[PET-MAD-S 1.6 (machine-learned potential)] K2CaTiSe4 [P2/m]: average volume per atom = 26.8 Å^3/atom
[DFT (PBEsol)] tetragonal Nb₂MnAu₉ [P4/mmm]: average volume per atom = 17.1 Å^3/atom
[PET-OMat-S (machine-learned potential)] trigonal AgAlS₂ [P3m1]: average volume per atom = 18.7 Å^3/atom; vs observed: volume = 18.14 Å³/atom (diffraction)
[r2SCAN+D3(BJ)] rhombohedral In₂S₃ [R3̄m]: average volume per atom = 22.4 Å^3/atom; vs observed: In2S3 (R-3c): volume = 21.83 Å³/atom (diffraction)
[DFT (r2SCAN)] RuPt [P4/mmm]: average volume per atom = 14.4 Å^3/atom
[r2SCAN+rVV10] trigonal V₂Ta₄C₃N₃ [P3m1]: average volume per atom = 10.4 Å^3/atom
[rSCAN] tetragonal AuIn [P4/mmm]: average volume per atom = 20.7 Å^3/atom
[MACE-MPA-0 (machine-learned potential)] KNaSrCaBr6 [R3]: average volume per atom = 36.2 Å^3/atom
[DFT (PBEsol)] triclinic Ag₂CdGeSSe₃ [P1]: average volume per atom = 24.8 Å^3/atom
[PET-OMat-S (machine-learned potential)] monoclinic Sn₂CuIn₂ [C2/m]: average volume per atom = 24.2 Å^3/atom
[GFN1-xTB (tight binding)] hexagonal WSe₂ [P6̄m2], -3% (0001) biaxial strain (remark: doubtful: it relaxed to a cell whose proportions differ from the given one's by over 8%): average volume per atom = 18.4 Å^3/atom; vs observed: unstrained WSe2 (P63/mmc): volume = 20.15 Å³/atom (diffraction)
[MACE-MPA-0 (machine-learned potential)] orthorhombic CuIrNi₂Al₄ [Pmm2]: average volume per atom = 12.7 Å^3/atom
[PET-OMat-S+D3(BJ) (machine-learned potential)] triclinic Rb₂Sb₂TeSe₃ [P1]: average volume per atom = 37.0 Å^3/atom
[DFT (PBEsol)] rhombohedral PbB₂ZrO₆ [R3̄], pressure: 4 GPa: average volume per atom = 11.8 Å^3/atom
[HSE06+D3] monoclinic C₁₀H₈I₂N₂Pt [C2/c]: average volume per atom = 13.3 Å^3/atom; vs observed: volume = 13.24 Å³/atom (295 K, diffraction)
[AM05] α-Mg₂C₃: average volume per atom = 12.5 Å^3/atom
[PET-OMat-S (machine-learned potential)] gahnite (ZnAl₂O₄): average volume per atom = 9.8 Å^3/atom; vs observed: volume = 9.46 Å³/atom (diffraction)
[PET-OMat-S (machine-learned potential)] alpha-PbO2-type GeO₂: average volume per atom = 9.5 Å^3/atom; vs observed: GeO2 (P42/mnm): volume = 9.20 Å³/atom (diffraction)
[BLYP] Ti2Te [P63/mmc]: average volume per atom = 21.5 Å^3/atom
[DFT (PBEsol)] Al4Te3S3 [Cm]: average volume per atom = 27.2 Å^3/atom
[DFT (PBEsol)] rhombohedral YGaB₂O₆ [R3̄]: average volume per atom = 10.1 Å^3/atom
[DFT (r2SCAN)] Ti3V3C4 [P3m1]: average volume per atom = 11.4 Å^3/atom
[MACE-MPA-0 (machine-learned potential)] monoclinic PbCdSn₄Se₆ [P2/m], pressure: 6 GPa: average volume per atom = 24.8 Å^3/atom
[AM05] Mg2AgAl [P63/mmc]: average volume per atom = 19.1 Å^3/atom